Computed values

beta-cristobalite SiO2 in I-42d, +1% biaxial strain in the (001) plane; PET-OMAD-S (machine-learned potential); volume 15.5 Å³/atom [lab value: unstrained SiO2 (P3121): volume = 12.56 Å³/atom (diffraction)]
trigonal MgO₂Zn in P-3m1, trigonal, +1.2% uniaxial deformation along [11-20]; r2SCAN+D3(BJ)-ATM; volume 9.5 Å³/atom
orthorhombic FNbSe₂ in Amm2, orthorhombic; DFT (PBEsol); volume 26.6 Å³/atom
cubic Cd₃Y in Fm-3m, cubic, at 3 GPa; DFT (PBEsol); volume 21.1 Å³/atom [lab value: Cd3Y (Fm-3m) at ambient pressure: volume = 25.45 Å³/atom (diffraction)]
In3Al2As2Sb3 in R3m, +1% biaxial strain in the (0001) plane; PET-OMat-S (machine-learned potential); volume 31.6 Å³/atom
trigonal CuIn in P3m1, trigonal; DFT (PBE); volume 19.1 Å³/atom
hexagonal HfSe₈TaW₂ in P-6m2, hexagonal; PBE+D3(BJ); volume 21.2 Å³/atom
γ'-molybdenum monocarbide in P6₃/mmc, hexagonal; DFT (PBEsol); volume 10.2 Å³/atom